Simulation summary

Task: estimate the DFT (PBE) result for Fe13Co3 (space group P4/mmm) ((001)-plane biaxial strain: +3%, cell clamped out of plane).
Answer: density of states within about 0.4 eV of the Fermi energy 0.664 states/eV per atom, spin polarisation in the vicinity of the Fermi level -24.75 %, highest spin moment of any atom 2.684 Bohr magnetons, E_strain 24.44 meV/atom and half-trace of the in-plane stress tensor (compression negative) 10.53 GPa

Task: estimate the DFT (PBE) result for a sheet of SnSc2Te4.
Answer: average in-plane Young's modulus of the sheet 72.65 N/m

Q: What does DFT (PBE) give for In2Te5 (space group I4/m)?
A: The formation energy is -0.23 eV atom⁻¹.
As measured, In2Te5 (phase not stated) has a formation enthalpy of -0.2838 eV/atom.

Task: estimate the GW (G₀W₀@PBE) result for Al2B2N3P (space group Pmm2) (external pressure of 2 GPa).
Answer: calculated smallest direct gap 2.889 eV

Task: estimate the HSE06@PBE result for MgCdGe2P4 (space group I-4) ((001) biaxial strain, ε = -2.4%).
Answer: calculated smallest direct gap 2.331 eV

Q: What does PET-MAD-S 1.6 (machine-learned potential) give for aluminium nitride (AlN) (space group P6_3/mmc) (under uniaxial strain of -0.75% in the [11-20] direction) (remark: without LO-TO splitting)?
A: The top zone-centre optical mode is 781 cm⁻¹.
Experiment gives AlN (F-43m) a highest zone-centre phonon of 646 cm⁻¹ (film, infrared spectroscopic ellipsometry).

Task: estimate the DFT (r2SCAN) result for ScInN2 (space group P4/mmm).
Answer: formation energy -1.03 eV atom⁻¹

Q: What does DFT (PBE) give for rutile (titania) (external pressure of 3 GPa)?
A: The hole conductivity effective mass (directional harmonic mean) is 2.949 m_0.
In the lab, TiO2 (anatase, I41/amd) at ambient pressure shows a hole mass of 0.8 m_e (298 K).

Task: estimate the rev-vdW-DF2 result for Al2B2N3As (space group Pmm2) (remark: doubtful).
Answer: lattice constant b 6.057 angstrom

Q: What does DFT-LDA give for NaMoS3 (space group Pm-3m)?
A: The mean atomic volume is 20.2 Å3/atom.

Task: estimate the DFT-LDA result for Ag2In2Sb (space group Cm).
Answer: density of states within about 0.2 eV of the Fermi energy 0.372 states/eV per atom

Q: What does DFT (PBEsol) give for disilicon dinitride oxide (Si2N2O) (space group Cmc2_1) ((010)-plane biaxial strain: -3%, cell clamped out of plane)?
A: The lowest optical-branch frequency at the BZ center (negative for an imaginary mode) is 202.9 cm⁻¹.

Q: What does PBE+U give for LiCoHf2F11 (space group C2/m)?
A: The highest spin moment of any atom is 2.820 Bohr magnetons.

Q: What does DFT (PBEsol) give for manganese mononitride (MnN) (space group P6_3mc)?
A: The density ρ is 6.023 g/cm^3, the mean nearest-neighbor separation is 1.834 angstrom, the lattice constant a is 2.908 angstrom, the lattice constant c is 5.189 angstrom and the d_min(Mn–any atom) is 1.834 angstrom.

Task: estimate the revPBE result for ScRuGe2 (space group Fm-3m).
Answer: density of states within about 0.2 eV of the Fermi energy 0.592 states/eV per atom and ⟨vF⟩ 4.090 10⁵ m/s

Task: estimate the DFT (PBEsol) result for strontium nitride iodide (Sr2NI) (space group R-3m) (using the Ba2NI cell parameters).
Answer: lowest optical-branch frequency at the BZ center (negative for an imaginary mode) 35.86 cm⁻¹